Task: estimate the optB88-vdW result for Sc3Ru2PdIn3 (10-10) [P-62m] (13.2 Å thick film).
Answer: work function 4.02 eV

Task: estimate the r2SCAN result for the (001) surface of LaZnGa3 [P21/m] (11.4 Å film).
Answer: work function 4.45 eV

Q: What does PBEsol give for SrCaAu2In2 [C2/m]?
A: The density of states within about 0.4 eV of the Fermi level is 0.547 states/eV per atom.

Q: What does MACE-MPA-0 (machine-learned potential) give for zircon-type EuCrO4?
A: The volume is 15.0 Å³/atom.
In the lab, it shows a volume of 13.76 Å³/atom (diffraction).

Q: What does PBEsol give for Pd3AuIn (100) [Cmcm] (6.9 Å thick film)?
A: The density of states within about 0.2 eV of the Fermi level is 0.579 states/eV per atom.

Q: What does HSE06 give for Na2CdTiO4 (100) [I-4] (7.6 Å thick film)?
A: The ionization energy is 6.79 eV.

Q: What does r2SCAN give for a substitutional Se impurity at the Br site in Cs2VBr6 [Fm-3m] (1 out of 24)?
A: The net spin moment of the cell is 3 μB.

Q: What does PBEsol give for a neutral Ni-on-Si antisite (next to 5 Ni, 2 Ru and 6 Si) in RuNi3Si4 [R3] (32-atom cell)?
A: The density of states within about 0.4 eV of the Fermi level is 0.321 states/eV per atom.

Q: What does HSEsol give for a substitutional Nb impurity at the Ta site in TiAl3-type TaPd3 (1 out of 9)?
A: The density of states within about 0.4 eV of the Fermi level is 0.278 states/eV per atom.

Task: estimate the LDA result for a neutral Sn antisite on the Hf site (next to 3 S and 3 Se) in Hf2SnS4Se2 [P3m1] (36-atom supercell, referenced to the pure elements) (remark: doubtful: it includes the strain energy of another functional's geometry).
Answer: formation energy 3.68 eV

Task: estimate the HISS+SOC result for Pb2PdCl6 (001) [P21/c] (12.1 Å thick film).
Answer: ionization energy 7.86 eV

Task: estimate the PBEsol result for WTe3O12 [R-3].
Answer: mean electron effective mass 0.50 m_e

Q: What does rMS-RPBEl give for a neutral Zr antisite on the Hf site in HfZrMnFe [F-43m] (32-atom supercell, referenced to the pure elements) (remark: doubtful: it includes the strain energy of another functional's geometry)?
A: The formation energy is 0.26 eV.

Q: What does HISS give for a neutral missing F atom (next to 2 Ni) in a sheet of NiBi2F8 (simulation box of 33 atoms)?
A: The electron affinity is 4.27 eV.

Q: What does PET-MAD-S 1.6 (machine-learned potential) give for HfRh2Al5 [I4/mmm]?
A: The elastic constant C44 is 74.75 GPa, the Poisson's ratio (Hill average) is 0.240, the longitudinal speed of sound in a polycrystal is 5.781 km/s, the transverse speed of sound in a polycrystal is 3.382 km/s and the elastic Debye temperature is 449.9 K.

Task: estimate the HSE06 result for the neutral Cu self-interstitial in BeCu2Cl4 [I-42m] (simulation box of 35 atoms).
Answer: theoretical widest gap near the Fermi level 1.684 eV, theoretical gap between filled and empty levels 1.078 eV, net spin moment of the cell 1 μB and largest spin moment on one atom 0.147 μB

Task: estimate the PBEsol result for V3Cr (010) [Immm] (6.2 Å thick film).
Answer: density of states within about 0.2 eV of the Fermi level 1.449 states/eV per atom

Task: estimate the HSE03 result for WPt2 (001) [Cmcm] (6.8 Å thick film).
Answer: work function 5.33 eV

Task: estimate the r2SCAN+SOC result for LaSeCl (100) [Pnma] (18.8 Å thick film).
Answer: electron affinity 4.43 eV

Task: estimate the MS-B86bl result for a neutral Co antisite on the Pt site in CoPtGe2 [P21/m] (simulation box of 32 atoms).
Answer: density of states within about 0.4 eV of the Fermi level 0.332 states/eV per atom

Q: What does LDA give for HfSnGe2O8 (100) [Cmmm] (9.7 Å thick film)?
A: The ionization energy is 8.06 eV.

Q: What does r2SCAN give for Ag2Zn5Al [I4/mmm]?
A: The lattice constant a is 5.547 Å and the lattice constant c is 7.848 Å.

Q: What does r2SCAN give for WMnNi2 (100) [I4/mmm] (7.1 Å thick film)?
A: The net magnetic moment is 0.67 μB/atom.

Q: What does r2SCAN give for a substitutional Bi impurity at the Ge site in Ni5GeSi [P4/mmm] (1 out of 4)?
A: The density of states within about 0.4 eV of the Fermi level is 0.386 states/eV per atom.